SbTi3 (#223) was studied in DFT (PBEsol) (remark: without LO-TO splitting), where its highest Γ-point phonon frequency equals 302 cm-1.
Within r2SCAN meta-GGA, SnGe7 (P3m1) (remark: without LO-TO splitting) is found to have a highest Γ-point phonon frequency of 285 cm-1. Measurements on Ge0.875Sn0.125 (alloy, diamond cubic, biaxially strained, Fd-3m) find a highest zone-centre phonon of 295 cm⁻¹ (film, 125 K, Raman spectroscopy).